Computed values

formula	space group	theory	remark	E_form [eV atom⁻¹]	experiment
NaTlCdS2	C2/m	PET-OMAD-S (machine-learned potential)	-	-0.66	-
VP	Cmcm	RPA@r2SCAN	-	-0.62	VP (P63/mmc): formation enthalpy = -255.2 kJ/mol, or -1.322 eV/atom (298 K, relative to red phosphorus)
MgY2Zn	P4/mmm	PBEsol	-	-0.23	-
ordered BaSe0.8Te0.2	Immm	AM05	-	-1.96	-
AuAg2Sn	I-4m2	mBEEF	doubtful: it includes the strain energy of another functional's geometry	-0.07	-
ordered Rb0.75K0.25H	Pm-3m	HSE06	-	-0.19	-
Cd6S5Se	P31m	mBEEF	doubtful: it includes the strain energy of another functional's geometry	-0.74	-
Ca2AuB	R3m	LDA	doubtful: it includes the strain energy of another functional's geometry	-0.16	-
barium triselenide	Cmcm	r2SCAN+D3(BJ)-ATM+SOC	doubtful: it includes the strain energy of another functional's geometry	-1.18	-
bismuth selenoiodide	P6_3mc	rVV10	-	-0.60	BiSeI (Pnma): formation enthalpy = -103 kJ/mol, or -0.355 eV per atom (at 298 K, by electromotive force measurements)
VSn2I6	C2/m	r2SCAN	doubtful: it includes the strain energy of another functional's geometry	-0.78	-
Hg3Te2I2	I2_13	vdW-DF-cx	-	-0.44	-